Simulation summary

[PBE] dhcp Cu (remark: without LO-TO splitting): top zone-centre optical mode = 237 1/cm
[PBE] tetragonal SiS2 [No. 122], (001) biaxial strain, ε = +0.8% (remark: without LO-TO splitting): top zone-centre optical mode = 525 1/cm; vs expt.: unstrained SiS2 (bulk chain structure of edge-sharing tetrahedra, Ibam): highest zone-centre phonon 630 cm⁻¹ (Raman)